{"formula": "zinc-blende InSb", "sg": "F-43m", "xc": "r2SCAN meta-GGA", "E_f [eV/atom]": -0.25, "measured": "formation enthalpy -30.5 kJ/mol"}
{"formula": "orthorhombic LaLu3O6", "sg": "Pmc2_1", "xc": "DFT (PBE)", "E_f [eV/atom]": -3.42}
{"formula": "tetragonal SrLuMn4P4", "sg": "P4/mmm", "xc": "r2SCAN meta-GGA", "E_f [eV/atom]": -0.90}
{"formula": "triclinic Tl4TeO5", "sg": "P1", "xc": "r²SCAN+rVV10", "E_f [eV/atom]": -0.96}
{"formula": "tetragonal MgAu2O4", "sg": "I4_1/a", "xc": "r²SCAN+rVV10", "E_f [eV/atom]": -1.01}
{"formula": "tetragonal Sr2FeTiO6", "sg": "P4/mmm", "xc": "r²SCAN+U", "E_f [eV/atom]": -2.84}
{"formula": "hexagonal CeIr3B2", "sg": "P6/mmm", "xc": "DFT (PBE)", "E_f [eV/atom]": -0.66}
{"formula": "tetragonal CsCu2As", "sg": "I4_1/amd", "xc": "HSE06 hybrid DFT", "E_f [eV/atom]": -0.24}
{"formula": "orthorhombic CsH2AsO4", "sg": "Fdd2", "xc": "r2SCAN meta-GGA", "E_f [eV/atom]": -1.47}
{"formula": "cubic Cs2MgFe(CN)6", "sg": "Fm-3m", "xc": "r²SCAN+rVV10", "E_f [eV/atom]": -0.43}
{"formula": "orthorhombic Rb2TiN2", "sg": "Ibam", "xc": "r²SCAN+rVV10", "E_f [eV/atom]": -0.85}
{"formula": "rhombohedral perovskite CsGeBr3", "xc": "HSE06+D3", "E_f [eV/atom]": -1.23}